Computed values

With DFT-r2SCAN, we obtain for AsP$_2$Se$_6$Tl (P2$_1$, no. 4) a calculated minimum direct band gap of 1.493 eV.

Calculations on CuAsN2 (I-42d) with r²SCAN+rVV10 (remark: doubtful: the gap is so narrow that the bands may be crossed or inverted) yield a calculated minimum direct band gap of 0.095 eV.

Calculations on CaO$_3$Pt (P6$_3$mc, no. 186) with DFT-PBEsol yield a calculated minimum direct band gap of 1.956 eV.

Calculations on HfO$_6$PtSr$_2$ (Fm$\bar{3}$m, no. 225) with DFT-HSE06 yield a calculated minimum direct band gap of 3.736 eV and a median optical transition energy of 9.128 eV.

With DFT-HSE06, we obtain for La$_4$O$_8$Si (C2/m, no. 12) a calculated minimum direct band gap of 4.260 eV.

With HSE06+D3, we obtain for Ge$_2$H$_2$S$_3$ (R$\bar{3}$, no. 148) (biaxially strained by -1.5% in the (0001) plane) a calculated minimum direct band gap of 3.777 eV, a ΔE vs. the undeformed cell of 0.502 meV atom⁻¹ and a direction-averaged in-plane stress σ$_{ip}$ (positive for tension) of -0.210 GPa.

Calculations on C6H14N2 (P21/c) with HSE06+D3 yield a calculated minimum direct band gap of 5.849 eV and a hole effective mass m$_h$* harmonically averaged over directions of 2.143 m₀.

With DFT-PBEsol, we obtain for As$_4$CaMg$_5$ (P$\bar{3}$m1, no. 164) (biaxially strained by -1% in the (0001) plane) a calculated minimum direct band gap of 1.305 eV.

Calculations on C$_7$H$_8$N$_4$S (P2$_1$, no. 4) with r²SCAN+D3(BJ) yield a calculated minimum direct band gap of 2.948 eV.

Calculations on AlGaHfMgO$_6$ (R3, no. 146) with DFT-PBEsol yield a calculated minimum direct band gap of 4.593 eV.

With DFT (LDA), we obtain for AlGa$_4$P$_5$ (I$\bar{4}$m2, no. 119) a calculated minimum direct band gap of 1.454 eV.

Calculations on B$_2$GeMgO$_6$ (R$\bar{3}$, no. 148) with DFT (LDA) yield a calculated minimum direct band gap of 4.739 eV.

With DFT-PBEsol, we obtain for RuAl2 (Fddd) (+3.6% uniaxial strain along [010]) (remark: doubtful: the gap is so narrow that the bands may be crossed or inverted) a calculated minimum direct band gap of 1.188 eV.

Calculations on AlC$_4$Cs$_2$GaO$_{12}$ (P$\bar{1}$, no. 2) (uniaxially strained by +2% along [100]) with DFT-r2SCAN yield a calculated minimum direct band gap of 4.765 eV.

Calculations on PtS$_6$Sn$_2$ (P$\bar{3}$m1, no. 164) with M06-2X yield a calculated minimum direct band gap of 4.453 eV.

With BEEF-vdW, we obtain for C$_{10}$H$_4$Cl$_5$NO$_2$S (P$\bar{1}$, no. 2) a calculated minimum direct band gap of 2.242 eV.

With DFT-HSE06, we obtain for As$_7$Ga$_6$Sc (R3m, no. 160) a calculated minimum direct band gap of 1.395 eV.

Calculations on 2H-BaNiO3 (P63/mmc) (+1% biaxial strain in the (0001) plane) with M06-SX yield a calculated minimum direct band gap of 3.811 eV.

Calculations on Br$_7$GaSe (Pc, no. 7) (uniaxially strained by +2% along [100]) with MS-B86bl yield a calculated minimum direct band gap of 2.515 eV.

Calculations on Kr (Fm$\bar{3}$m, no. 225) (6 GPa) with HSE06+D3 yield a calculated minimum direct band gap of 9.173 eV and a median optical transition energy of 14.27 eV. Experimentally, Kr (solid, Fm-3m) at ambient pressure has a band gap of 11.6 eV (single crystal).

With MN12-SX, we obtain for α-NbO2 (I41/a) (+3.6% shear strain between [001] and [110]) a calculated minimum direct band gap of 1.776 eV.

Calculations on O$_4$Sn$_2$Ti (P4$_2$/mbc, no. 135) (uniaxially strained by +3% along [110]) with AM05 yield a calculated minimum direct band gap of 1.117 eV. Experimentally, O4Sn2Ti (P42/mbc) has an optical gap of 1.5 eV (roughly, the onset of the photovoltage, at an unstated temperature, by surface photovoltage spectroscopy, on a powder).

Calculations on C$_{14}$H$_8$O$_2$ (P2$_1$/c, no. 14) (1.5 GPa) with r²SCAN+D3(BJ) yield a calculated minimum direct band gap of 2.189 eV.

With HSEsol, we obtain for SeSn (P4/nmm, no. 129) a calculated minimum direct band gap of 0.581 eV. As measured, SeSn (orthorhombic (GeS-type, Pnma)) has a smallest direct gap of 1.07 eV (single crystal, 20 K, photoreflectance).